Simulation summary

Task: estimate the r2SCAN+SOC result for Ti3SbO2 in #164.
Answer: theoretical band gap Eg 0.0 eV

Task: estimate the GGA-PBEsol result for cubic TaBiBa2O6 in #225.
Answer: theoretical band gap Eg 2.5 eV
In the lab, TaBiBa2O6 (R-3) shows a band gap of 3.2 eV (film, 40 nm, optical absorption).

Q: What does r²SCAN give for Ag4WO5 in I4/m (+2% biaxial strain in the (001) plane, other dimensions held)?
A: The theoretical band gap Eg is 0.2 eV.

Task: estimate the HSE06+D3(BJ) result for wurtzite HgS.
Answer: theoretical band gap Eg 0.5 eV
In the lab, HgS (cinnabar (alpha), P3121) shows a band gap of 2.1 eV (direct).

Task: estimate the GGA-PBEsol result for SnIn2FeO6 in #148 (spins alternating (10-11) planes).
Answer: theoretical band gap Eg 0.0 eV

Q: What does HSE06 give for Zn4Ru2Lu3 in #12 (on the lattice of La3Ru2Zn4)?
A: The theoretical band gap Eg is 0.0 eV.

Q: What does HSE06+D3(BJ) give for YBrClI in #2 (+1% uniaxial strain along [010])?
A: The theoretical band gap Eg is 3.6 eV.

Task: estimate the HSE06 result for AgCu3Au3In in P-6m2.
Answer: theoretical band gap Eg 0.0 eV

Task: estimate the LAK result for Bi4Ca4O8IBr3 in #8 (-1.5% biaxial strain in the (010) plane).
Answer: theoretical band gap Eg 3.6 eV

Task: estimate the LAK result for PbLa2Nb2O9 in I4/mmm (on the lattice of BaLa2Nb2O9).
Answer: theoretical band gap Eg 2.1 eV

Task: estimate the LC-ωPBE result for CdNa2SiS4 in #121.
Answer: theoretical band gap Eg 8.2 eV

Q: What does r²SCAN give for PdTi in #129 (on the lattice of TiAg)?
A: The theoretical band gap Eg is 0.0 eV.

Task: estimate the HISS+SOC result for Y2OsPt3Si4 in P-4m2.
Answer: theoretical band gap Eg 0.0 eV

Q: What does LDA give for La2CCl2 in #164 (on the lattice of Gd2CCl2) (remark: doubtful: the gap is so narrow that the bands may be crossed or inverted)?
A: The theoretical band gap Eg is 0.1 eV.

Q: What does HSE06 give for PtCu2 in C2/m (at 16 GPa)?
A: The theoretical band gap Eg is 0.0 eV.

Task: estimate the HSE06 result for Ta2BiInO8 in #82 (on the lattice of InBiV2O8).
Answer: theoretical band gap Eg 3.1 eV